First-principles data

When a neutral Ba vacancy in KBaHgSb in F-43m (32-atom cell, from the pure elements) is calculated with PBEsol, the formation energy E$_f$ is 3.23 eV.
When the (010) surface plane of monoclinic Cu$_2$CdGeS$_3$Se in Cm (11.7 Å film) is calculated with PBEsol, the ionization energy is 5.51 eV.
We ran r²SCAN on tetragonal Ta$_5$Mn$_4$Fe in P4/mmm and found that its polycrystalline shear wave velocity is 2.907 km s⁻¹ and its Θ$_D$ (elastic) is 399.5 K.
When orthorhombic Ti$_5$Sn in Cmmm is calculated with SOGGA (remark: doubtful: it includes the strain energy of another functional's geometry), the formation energy per atom is -0.23 eV per atom.
When substitutional Ta on the vanadium site (Ta$_{V}$) in 1T-VSe$_2$ (1 in 9) is calculated with HSE06+D3(BJ), the cell spin magnetic moment is 10 Bohr magnetons and the maximum local spin moment is 1.696 Bohr magnetons.
When the (001) surface of Pd8AuZn2 in C2/m (5.9 Å film) is calculated with PET-OMat-S (machine-learned potential), the specific surface energy is 1.47 J m-2.
When the (10-11) surface of D019 Ti3Sn in P63/mmc (3.4 Å film) is calculated with PBEsol, the calculated electronic band gap is 0.00 eV.
We ran PBEsol on substitutional Ti on the La site (TiLa) in orthorhombic perovskite LaGaO$_3$ (1 in 8) and found that its energy of substitution is 4.00 eV.
When the (001) surface plane of monoclinic NiAu$_2$Sn$_4$ in C2/m (11.5 Å film) is calculated with PBEsol, the workfunction is 4.45 eV.
We ran r²SCAN on neutral interstitial Cu (Cu$_{i}$) in rhombohedral LiSc$_2$BiO$_6$ in R3 (40-atom cell) and found that its cell spin magnetic moment is 1 Bohr magnetons and its maximum local spin moment is 0.644 Bohr magnetons.
We ran PBEsol on a neutral Sc-on-Te antisite defect (ScTe) in hexagonal Sc$_{10}$Ge$_3$Te$_3$ in P$\bar{6}$2m (32-atom cell) and found that its DOS within ~0.4 eV of E$_F$ is 0.905 states/eV per atom.
We ran vdW-DF2 on trigonal Hf$_2$TaSSe$_5$ in P3m1 and found that its DOS within ~0.4 eV of E$_F$ is 0.284 states/eV per atom.
When trigonal Cd$_3$ZnS$_3$Te in P3m1 is calculated with PET-OMAD-S+D3(BJ) (machine-learned potential), the bulk modulus K is 60 GPa.
We ran LDA on substitutional Te on the S site (Te$_{S}$) (site 2 of 8) in trigonal MoVSn$_2$S$_8$ in P3m1 (1 in 32) and found that its DOS within ~0.4 eV of E$_F$ is 0.359 states/eV per atom, its cell spin magnetic moment is 2.489 Bohr magnetons and its maximum local spin moment is 0.627 Bohr magnetons.
When a neutral O monovacancy (VO) in monoclinic KPO$_2$H$_2$ in C2/c (24-atom cell, from the pure elements) is calculated with r²SCAN, the formation energy E$_f$ is 4.27 eV.
We ran HSE06 on triclinic ReGe$_5$N$_6$O$_3$ in P1 (middle pair) and found that its cell parameter a is 7.585 Å, its b-axis length is 7.654 Å, its length of lattice vector c is 7.784 Å and its shortest Re–Re distance is 4.385 Å.
When substitutional Cl on the B site (ClB) in orthorhombic PdNi$_2$B in Cmcm (1 in 6) is calculated with r²SCAN, the DOS within ~0.4 eV of E$_F$ is 0.769 states/eV per atom.
When substitutional Co on the Ge site (CoGe) (site 1 of 2) in orthorhombic GeS$_2$ in Fdd2 (1 in 12) is calculated with GAM, the cell spin magnetic moment is 3 Bohr magnetons and the maximum local spin moment is 1.912 Bohr magnetons.
We ran r²SCAN on a neutral Mg monovacancy (VMg) in tetragonal MgLaPd$_2$Zn in I$\bar{4}$m2 (25-atom cell, from the pure elements) and found that its formation energy E$_f$ is 1.49 eV.
When the (100) surface plane of tetragonal La$_2$Pd$_4$P$_3$ in I$\bar{4}$m2 (4.2 Å film) is calculated with r²SCAN, the specific surface energy is 1.37 J m-2.
When the (110) surface plane of tetragonal Ni$_2$AuCu in P4mm (5.7 Å film) is calculated with HSEsol (remark: doubtful), the workfunction is 4.63 eV.
We ran PBEsol on the (11$\bar{2}$0) surface plane of rhombohedral Cr$_2$GaN in R3m (4.2 Å film) (remark: doubtful: differences from other cells or methods may come from unequal k-meshes, smearings or other settings) and found that its maximum local spin moment is 1.313 Bohr magnetons.
We ran rSCAN on trigonal Y$_3$ZnAl$_2$ in P$\bar{3}$m1 (remark: doubtful: it includes the strain energy of another functional's geometry) and found that its formation energy per atom is -0.47 eV per atom.
We ran HISS on the (010) surface plane of monoclinic MgCdSSe in Cm (10.4 Å film) (remark: doubtful: it includes the strain energy of another functional's geometry) and found that its specific surface energy is 0.44 J m-2.
We ran PBEsol on rhombohedral SnLaBiPbO$_6$ in R3 and found that its hole conductivity effective mass (directional harmonic mean) is 2.814 m_0.
When Mg4Sc5Rh in P4/mmm is calculated with PBEsol, the formation energy per atom is -0.21 eV per atom.
We ran r2SCAN+SOC on substitutional Ba on the Sr site (BaSr) in tetragonal SrLa$_2$Ag in P4mm (1 in 8) and found that its energy of substitution is 0.09 eV.
When the (110) surface plane of tetragonal Hf$_2$Ru in P4/mmm (4.5 Å film) is calculated with r²SCAN, the specific surface energy is 1.94 J m-2.
When Ta2O5 in Cmmm is calculated with PBEsol0+SOC, the calculated largest gap near E$_F$ is 4.320 eV and the calculated gap between the highest occupied and lowest unoccupied levels is 4.320 eV. As measured, Ta2O5 (Amm2) has a band gap of 4.0 eV (powder, diffuse reflectance).
When a (010)-oriented film of BeHg$_4$Te$_5$ (about 9 Å thick (on the ordered crystal's own axes)) is calculated with GAM, the calculated electronic band gap is 0.92 eV.
We ran WC on the (11$\bar{2}$0) surface plane of rhombohedral Cd$_2$Zn$_3$Se$_5$ in R3m (8.2 Å film) (remark: doubtful: it includes the strain energy of another functional's geometry) and found that its specific surface energy is 0.38 J m-2.
We ran HSE06 on a nanosheet of monoclinic LiCrBr$_4$ in P2/m (3 layers) and found that its calculated electronic band gap is 2.34 eV.